hexagonal La3CrAl3Ge2 (P-62m)
functional: r2SCAN+rVV10
computed band gap Eg: 0.00 eV

orthorhombic VCr2 (Cmcm)
functional: DFT (PBEsol)
volume: 11.6 A^3/atom

MgNi3B (Pm-3m), neutral B vacancy, 35-atom cell, from the pure elements
functional: r2SCAN meta-GGA
formation energy: -0.09 eV

orthorhombic Ba3SiO (Imma), H_O, 1 of 6 replaced
functional: HSE06 hybrid DFT
substitutional energy: 4.99 eV

tetragonal K2AlH5 (P4/mmm), neutral V_H (2-fold site), 32-atom supercell
functional: GAM
net spin magnetisation per cell: 1 Bohr magnetons
largest atomic spin magnetic moment: 0.043 Bohr magnetons

CoB (I41/amd), (110) surface, 6.2 Å film
functional: SOGGA
electronic density of states near the Fermi level (within about 0.2 eV): 0.687 states/eV per atom

tetragonal Ca4MgAg5 (P4/mmm), Sr_Ca (8-fold site), 1 of 16 replaced
functional: r2SCAN+SOC
electronic density of states near the Fermi level (within about 0.4 eV): 0.537 states/eV per atom

TiV4Pt5 (P4/mmm), (110) surface, 5.7 Å film
functional: r2SCAN meta-GGA
largest atomic spin magnetic moment: 2.304 Bohr magnetons

AlB2-type MgB2 (P6/mmm), Y_Mg, 1 of 8 replaced
functional: DFT (PBEsol)
substitutional energy: -1.37 eV

LaAuGa5 (P4/mmm), neutral Au vacancy, 28-atom cell, from the pure elements
functional: mBEEF
remark: doubtful: it includes the strain energy of another functional's geometry
formation energy: 2.06 eV

monoclinic Cd3HgZn2Se6 (Cm), neutral V_Se (next to 2 Cd and 2 Zn), 36-atom supercell, referenced to the pure elements
functional: HSE06 hybrid DFT
formation energy: 2.92 eV

tetragonal Nb4O5(001) surface (P4_2/nmc), 4.8 Å thick film
functional: r2SCAN meta-GGA
surface energy γ: 2.20 J/m²

orthorhombic TiPdP (Pnma)
functional: SevenNet-l3i5 (machine-learned potential)
shear modulus (VRH average): 27.64 GPa
Hill-averaged Young's modulus: 78.00 GPa
Voigt-Reuss-Hill Poisson ratio ν_VRH: 0.411
longitudinal wave velocity of the polycrystalline aggregate: 5.108 km s⁻¹
transverse acoustic velocity vT in polycrystalline form: 1.985 km s⁻¹
Debye temperature derived from elastic moduli: 274.0 K

triclinic Zr2Ti2Se5Te3 (P1)
functional: HSE06+D3(BJ)
electronic density of states near the Fermi level (within about 0.4 eV): 0.198 states/eV per atom

orthorhombic La2TiRh4Si3 (C222), Pb_Si (4-fold site), 1 of 9 replaced
functional: DFT (PBEsol)
electronic density of states near the Fermi level (within about 0.4 eV): 0.681 states/eV per atom

Sr3AsClBr2 (P4/mmm), S substituting for Br, 1 in 8
functional: MS0
computed largest Eg near the Fermi energy: 2.175 eV
computed energy gap between occupied and unoccupied states: 0.000 eV

trigonal In5Ga2AlN8 (P3m1), As_N (site 2 of 8), 1 of 24 replaced
functional: DD-r2SCANH
computed largest Eg near the Fermi energy: 0.593 eV
computed energy gap between occupied and unoccupied states: 0.593 eV

monoclinic VSn2Se6 (C2/m), 2D sheet, 2 ML
functional: rev-vdW-DF2
net spin moment: 0.05 μ_B/atom

hexagonal Sc2ZrO (P6_3/mmc)
functional: DFT-LDA
electronic density of states near the Fermi level (within about 0.2 eV): 0.810 states/eV per atom

orthorhombic Hf3Pt2PdZnIn2 (Amm2)
functional: DFT (PBEsol)
formation energy from the elements: -0.75 eV/atom

ZrNi2Si2 (P4/nmm), (100) surface, 5.7 Å film
functional: r2SCAN+rVV10
remark: doubtful: it includes the strain energy of another functional's geometry
surface energy γ: 2.33 J/m²

tetragonal Zn2AlTe4 (P-42m)
functional: rev-vdW-DF2
electronic density of states near the Fermi level (within about 0.4 eV): 0.550 states/eV per atom

tetragonal TbNiSb2(100) surface (P4/nmm), 8.6 Å thick film
functional: DFT (PBEsol)
electronic density of states near the Fermi level (within about 0.2 eV): 2.224 states/eV per atom
spin polarisation near the Fermi level: -69.97 %
largest atomic spin magnetic moment: 5.802 Bohr magnetons

rhombohedral YNi2Cu (R-3m)
functional: PET-OMat-S (machine-learned potential)
remark: without LO-TO splitting
ω_max(Γ): 270 cm⁻¹

rhombohedral ZrS2 (R-3m), 2D sheet, 1-layer-thick film
functional: HSE06+D3
E_vac − E_VBM: 7.08 eV
experiment: ZrS2 (P-3m1): ionisation energy 6.9 eV (single crystal, (001) face, photoemission threshold)

Magnéli phase Ti8O15, F_O (site 14 of 15), 1 of 30 replaced
functional: BLYP
electronic density of states near the Fermi level (within about 0.4 eV): 0.543 states/eV per atom
spin polarisation near the Fermi level: 18.32 %
net spin magnetisation per cell: 2.973 Bohr magnetons
largest atomic spin magnetic moment: 0.405 Bohr magnetons

Co2Pt5Ni3 (C2/m), (100) surface, 16.3 Å film
functional: SOGGA
work function Φ: 4.85 eV

orthorhombic CsGdMnSe3 (Cmcm), neutral V_Se (next to 2 Mn), 36-atom supercell
functional: B3PW91
remark: not the ground state
largest atomic spin magnetic moment: 6.867 Bohr magnetons

WMo2Si6 (Fmmm), (001) surface, 13.6 Å film
functional: rev-vdW-DF2
work function Φ: 4.56 eV

hexagonal HfTaNb4N6 (P-6m2)
functional: HSE06 hybrid DFT
compression modulus: 342 GPa

triclinic TaW3S7Te (P1), Br_S (site 3 of 7), 1 of 14 replaced
functional: mBEEF
electronic density of states near the Fermi level (within about 0.4 eV): 0.207 states/eV per atom

tetragonal HfVGe(100) surface (P4/nmm), 3.7 Å thick film
functional: r2SCAN+SOC
remark: doubtful: it includes the strain energy of another functional's geometry
surface energy γ: 2.48 J/m²